Calculated properties

- Mn3Al2Ge (space group P4/mmm): r2SCAN cell volume per atom 14 Å3/atom
- Sr14Sn3As12 (space group R3): an optimally tuned hybrid with spin-orbit coupling calculated bandgap 1.6 eV
- Hf4FeSn2 (space group I4/mcm): r2SCAN crystallographic density D_x 10.88 g/cc, energy relative to the most stable decomposition products 141 meV per atom, E_coh 5.48 eV atom⁻¹, density of states at the Fermi level 0.50 per eV per atom
- Y2Ge2O7 (space group P21/c), (10-2) surface: r2SCAN ionization energy 6.7 eV
- C14 TiMn2: r2SCAN crystallographic density D_x 6.13 g/cc, energy relative to the most stable decomposition products -44 meV per atom, E_coh 3.84 eV atom⁻¹, density of states at the Fermi level 0.56 per eV per atom
- Tm2MgS4 thiospinel: r2SCAN enthalpy of formation -2.2 eV atom⁻¹
- TiW2O8 (space group C2/c): G0W0 with the Bethe-Salpeter equation (from r²SCAN) calculated E_g^opt (G0W0+BSE) 3.71 eV, lowest G₀W₀-BSE excitation energy at Q = 0 3.71 eV, calculated exciton binding energy included in the optical gap 0.44 eV
- ZnTe (space group P4/nmm): r²SCAN+D4 bulk modulus B_0 20 GPa [lab value: ZnTe (zincblende, F-43m): bulk modulus = 52 GPa (powder, high-pressure XRD)]
- Pb7BeTi12O32 (space group Cm): HSE06+D3 magnetic moment per atom 0.0 μB per atom
- ordered In0.125Al0.875N (space group Cm): HSE06 calculated bandgap 4.6 eV
- CuZn18W17N36 (space group P3m1): r2SCAN cell volume per atom 10 Å3/atom
- MgInBr3 (space group Pnma): HSE06+D3 enthalpy of formation -1.3 eV atom⁻¹
- Ag3GeTe4 (space group Pm-3m): r²SCAN+rVV10 bulk modulus B_0 67 GPa
- TcRu (space group P-6m2): r2SCAN bulk modulus B_0 334 GPa
- Hg8Cd3WTe12 (space group P1): r²SCAN+rVV10 (remark: the magnetic order is undecided) magnetic moment per atom 0.0 μB per atom
- Mg2CdWO6 (space group P-1): HSE06 calculated E_g^dir 4.20 eV, calculated band-gap energy (incl. SOC) 4.10 eV, crystallographic density D_x 6.14 g/cc, energy relative to the most stable decomposition products 47 meV per atom
- InTe2 (space group Cmcm): r²SCAN+rVV10 energy cost of the most favourable interchange of two atoms of different species 1.02 eV
- BaAu2SnS4 (space group C2221): r2SCAN cell volume per atom 26 Å3/atom
- Cu2O (space group Pn-3m): DD-r²SCANH with spin-orbit coupling offset of the lowest direct gap above the band gap computed with DD-r²SCANH 0.00 eV
- NaPb2IO6 (space group P21/c): HSE06 calculated E_g^dir 4.42 eV
- Ge2TeS (space group R3m): r²SCAN+rVV10 cell volume per atom 24 Å3/atom
- CaHf3N4 (space group P63/mmc), neutral N vacancy, N-rich: r2SCAN defect formation energy 3.7 eV
- LiCa2Ge2 (space group C2/m): r2SCAN magnetic moment per atom 0.0 μB per atom
- orthorhombic CaHfO3 (space group Pnma): G0W0 with spin-orbit coupling calculated bandgap 6.8 eV